DFT results

| compound | symmetry | case | method | remark | result | experiment |
|---|---|---|---|---|---|---|
| KRuO3 | P21/c | - | BEEF-vdW | doubtful: it includes the strain energy of another functional's geometry | formation energy -1.27 eV atom⁻¹ | - |
| GeLi₂RaSe₄ | I4̄2m | - | r²SCAN | - | direction-averaged hole mass m_h (harmonic mean) 0.853 mₑ | - |
| GdGeSc | I4/mmm | (100) slab, film 8.4 angstroms in thickness | PBEsol | - | electron work function 3.33 eV | - |
| rock-salt YN | Fm-3m | - | WC | - | cell volume per atom 14.3 Å3/atom | volume = 14.65 Å³/atom (diffraction) |
| ClCs₂CuI₅Mn | Fmm2 | - | PBEsol+DMFT | doubtful: differences from other cells or methods may come from unequal k-meshes, smearings or other settings | maximum PM-phase persistent d-shell moment 4.561 μ_B; largest equal-time local magnetic moment of any d shell 4.614 μ_B | - |
| CdLi₂S₄Si | I4̄ | (100) slab, film 14.0 angstroms in thickness | r²SCAN | - | ionization energy 5.94 eV | - |
| ordered RuGe₀.₅Si₀.₅ | Fm3̄m | (110) slab, film 8.4 angstroms in thickness | TM | - | electron work function 4.85 eV | - |
| Al₆CuPd₅ | P2/m | - | r²SCAN | - | density of electronic states g(E) within roughly 0.4 eV on either side of the Fermi level 0.253 states/eV per atom | - |
| In2AlAs3 | C2221 | - | PET-OMAD-S (machine-learned potential) | - | Hill-averaged shear modulus G_H 26.96 GPa; VRH-averaged elastic modulus E 69.90 GPa; Hill-averaged Poisson ratio 0.297; theoretical Vickers hardness (H_v, empirical model) 4.070 GPa; longitudinal sound velocity v_l (polycrystalline) 4.290 km s⁻¹; polycrystalline shear wave velocity 2.307 km s⁻¹ | - |
| double perovskite strontium aluminum niobate | - | point defect Re_Nb, substituted fraction x = 1/4 | MS-PBEl | doubtful: it includes the strain energy of another functional's geometry | ΔE_sub 5.82 eV | - |
| Ga₄InNP₃Sb | Cm | - | PET-OMat-S (machine-learned potential) | - | Hill-averaged shear modulus G_H 39.24 GPa; VRH-averaged elastic modulus E 99.18 GPa; highest zone-center phonon frequency of the computed cell 515.5 1/cm; Hill-averaged Poisson ratio 0.264; theoretical Vickers hardness (H_v, empirical model) 5.925 GPa; longitudinal sound velocity v_l (polycrystalline) 4.994 km s⁻¹ | - |
| InMg₃Zn₂ | P4/mmm | (110) slab, film 9.2 angstroms in thickness | PBEsol+D3(BJ) | - | calculated bandgap energy 0.00 eV | - |
| Cu₃Ga₂Y | P6₃/mmc | point defect Si_Ga, substituted fraction x = 1/12 | LDA | doubtful: it includes the strain energy of another functional's geometry | ΔE_sub -0.40 eV | - |
| CaIn₂Pt₄Y | P6̄m2 | (112̄0) slab, film 9.1 angstroms in thickness | PET-OMat-S (machine-learned potential) | - | E_surf 0.97 J m-2 | - |
| In2SnTeO8 | Cmmm | - | PBEsol | - | direction-averaged hole mass m_h (harmonic mean) 1.509 mₑ; Hill-averaged shear modulus G_H 71.70 GPa; VRH-averaged elastic modulus E 188.3 GPa; Hill-averaged Poisson ratio 0.313; longitudinal sound velocity v_l (polycrystalline) 6.269 km s⁻¹ | - |
| Zr4AuIn3 | P4/mmm | Hf substituting for Zr (next to 8 In and 4 Zr), 1 in 16 | PET-MAD-S 1.6 (machine-learned potential) | - | ΔE_sub 0.38 eV | - |
| A15 Mo3Al | - | Bi on the Al site, 1-in-8 replacement | rev-vdW-DF2 | - | density of electronic states g(E) within roughly 0.4 eV on either side of the Fermi level 0.491 states/eV per atom | - |
| HfIn₂ | Cmmm | - | r²SCAN | - | a 4.309 angstrom; lattice constant b 13.54 angstrom; c-axis length 4.471 angstrom; mass density 10.39 g/cm³; avg. NN distance r_NN 3.012 angstrom; shortest interatomic distance d_min 2.953 angstrom | - |
| Pd₃Te₂ | R32 | (0001) slab, film 7.9 angstroms in thickness | HISS | doubtful: it includes the strain energy of another functional's geometry | E_surf 1.15 J m-2 | - |
| Ba₂Pd₉Sr | C2/m | neutral point defect Srᵢ, 36-atom simulation cell | HISS | - | density of electronic states g(E) within roughly 0.4 eV on either side of the Fermi level 0.305 states/eV per atom | - |
| IrPt | P4/nmm | (100) slab, film 6.8 angstroms in thickness | r²SCAN | - | E_surf 2.57 J m-2 | - |
| Ba2In2O5 | C2/m | - | MACE-MPA-0+D3(BJ) (machine-learned potential) | - | formation energy -2.22 eV atom⁻¹ | - |
| As₂P₂Pd₄Zr₃ | I4̄2m | - | HSE06 | - | mass density 7.082 g/cm³; avg. NN distance r_NN 2.572 angstrom; a 5.983 angstrom; c-axis length 11.94 angstrom; average bond length from P to its 4 closest atoms 2.571 angstrom | - |
| Au₃La₃Pd₂ | Cmcm | - | r2SCAN-L | - | calculated bandgap energy 0.00 eV | - |
| O₆PbRu₂Ti | R3 | point defect Sn_Pb, substituted fraction x = 1/4 | HSE06 | - | density of electronic states g(E) within roughly 0.4 eV on either side of the Fermi level 0.040 states/eV per atom; spin polarization near the Fermi level -61.41 %; M_tot per cell 6 μ_B; maximum local spin moment 1.036 μ_B | - |
| In₄MgN₈Si₂Zn | Amm2 | - | SevenNet-l3i5 (machine-learned potential) | - | polycrystalline shear wave velocity 3.508 km s⁻¹; Debye temperature derived from elastic moduli 493.1 K | - |
| CoNi₂Pt | I4/mmm | point defect Cu_Co, substituted fraction x = 1/8 | HISS | doubtful: the cell isn't fully relaxed | density of electronic states g(E) within roughly 0.4 eV on either side of the Fermi level 0.238 states/eV per atom; spin polarization near the Fermi level -19.84 %; M_tot per cell 32.7 μ_B; maximum local spin moment 2.605 μ_B | - |
| Au₃Sb₂Sn₂ | C2/m | (110) slab, film 8.1 angstroms in thickness | PBEsol | - | avg. NN distance r_NN 2.725 angstrom; slab thickness between the outermost nuclei 6.315 angstrom; shortest interatomic distance d_min 2.667 angstrom | - |
| Ca2PtAl3 | P63/mmc | neutral Al-on-Pt antisite, 36-atom cell | optB88-vdW | - | density of electronic states g(E) within roughly 0.4 eV on either side of the Fermi level 0.359 states/eV per atom | - |
| Ti5CN4 | I4/mmm | neutral C vacancy, 50-atom cell | r²SCAN | - | mean outward relaxation of the nearest neighbours around the defect 0.091 angstrom; max. displacement of host atoms 0.133 angstrom | - |
| O₅PdSe₂ | C2/c | point defect In_Se, substituted fraction x = 1/8 | HSE06 | - | calculated gap between the highest occupied and lowest unoccupied levels 1.504 eV; M_tot per cell 1 μ_B; maximum local spin moment 0.530 μ_B | - |
| PbSe₂Sr | P4/mmm | point defect In_Pb, substituted fraction x = 1/8 | PBEsol | - | calculated gap between the highest occupied and lowest unoccupied levels 0.000 eV | - |